| compound | space group | case | method | remark | result | measured |
|---|---|---|---|---|---|---|
| monoclinic Ga2MgSe2S2 | C2, No. 5 | - | HSE06 | - | calculated smallest direct gap 2.658 eV | - |
| monoclinic Ga2In2Au7 | C2/m, No. 12 | ε_biax = -1.5% in the (001) plane | GGA-PBEsol | - | volume 19.3 Å³/atom | - |
| orthorhombic Ni4LaGe | Cmmm, No. 65 | - | GGA-PBEsol | - | energy of formation -0.48 eV/atom | - |
| monoclinic Cu7Co3 | Cm, No. 8 | - | GGA-PBEsol | - | energy of formation 0.10 eV/atom | - |
| cubic spinel germanium(IV) nitride | - | ε_biax = -2.4% in the (110) plane | PBEsol+D3 | - | hole mass (harmonic mean over directions) 0.849 m_e; energy relative to the unstrained cell 22.49 meV/atom; mean in-plane stress, positive in tension -14.98 GPa | - |
| triclinic C18H10Cl2O2S2 | P-1, No. 2 | at 3 GPa | r2SCAN+D3(BJ) | doubtful | mean electron mass 4.51 m_e | - |
| tetragonal AlSc4AgSe8 | P-42m, No. 111 | under uniaxial strain of -1.2% in the [100] direction | DD-r2SCANH | - | calculated smallest direct gap 2.910 eV | - |
| tetragonal PrSeCl | P4/nmm, No. 129 | - | GGA-PBEsol | - | density 6.092 g/cm³; mean distance to the nearest neighbour 2.920 Å; lattice constant a 4.257 Å; lattice constant c 7.682 Å; mean distance from the Se site to its 13 nearest neighbours 3.396 Å | - |
| orthorhombic Ni3Cu3Sc5Mg | Imm2, No. 44 | - | GGA-PBEsol | - | calculated band gap 0.00 eV | - |
| orthorhombic Ni2Te | Cmcm, No. 63 | - | r²SCAN | - | density of states within about 0.2 eV of the Fermi level 1.061 states/eV per atom | - |
| rhombohedral Al2ScCNO | R-3m, No. 166 | - | GGA-PBEsol | doubtful: the gap is so narrow that the bands may be inverted | mean electron mass 0.59 m_e | - |
| orthorhombic Pt5Fe | Cmmm, No. 65 | - | LDA | - | net moment 0.73 μB/atom | - |
| ReNi7 | Fm-3m | - | HSE06 | doubtful: the cells may be in different spin or electronic states, so their differences needn't come from the stated change | net moment 0.89 μB/atom | - |
| orthorhombic FeC4O4 | Ibam, No. 72 | under uniaxial strain of +2% in the [100] direction | r2SCAN0 | - | calculated smallest direct gap 4.252 eV | - |
| CdPd5Zn2 | I4/mmm | - | MACE-MPA-0 (machine-learned potential) | - | volume 15.7 Å³/atom | - |
| rhombohedral Sn4PbS5 | R-3m, No. 166 | - | PET-MAD-S 1.6 (machine-learned potential) | - | bulk modulus 55 GPa | - |
| orthorhombic tetraindium triselenide | Pnnm, No. 58 | - | GGA-PBEsol | doubtful: it includes the strain energy of another functional's geometry | energy of formation -0.40 eV/atom | - |
| monoclinic ZrCu2Cs2Te4 | C2, No. 5 | - | GGA-PBEsol | doubtful: it relaxed to a cell whose proportions differ from the given one's by over 8% | energy relative to the C222 order with 100% unlike pairs 119.7 meV/atom | - |
| hexagonal AlPtV | P6_3/mmc, No. 194 | spin-paired calculation | optPBE-vdW | - | volume 14.6 Å³/atom | - |
| Au3Ag6In2 | C2/m | - | HSE12s+SOC | - | volume 18.3 Å³/atom | - |
| Cu2InGaSe2Te2 | C2 | - | GGA-PBEsol | - | energy of formation -0.32 eV/atom | - |
| rhombohedral RhCsS2 | R3m, No. 160 | - | HSE06 | - | calculated smallest direct gap 2.409 eV; hole mass (harmonic mean over directions) 1.140 m_e; shear modulus (Hill average) 38.46 GPa; Young's modulus (Hill average) 97.42 GPa; elastic constant C11 141.9 GPa; elastic constant C12 47.30 GPa | - |
| rhombohedral CS14 | R-3m, No. 166 | at 2 GPa | r2SCAN+rVV10 | - | calculated smallest direct gap 2.706 eV | - |
| orthorhombic tridymite (silicon dioxide) | C222_1, No. 20 | under uniaxial strain of +2% in the [100] direction | WC | - | volume 14.2 Å³/atom | unstrained SiO2 (C2221): volume = 15.08 Å³/atom (diffraction) |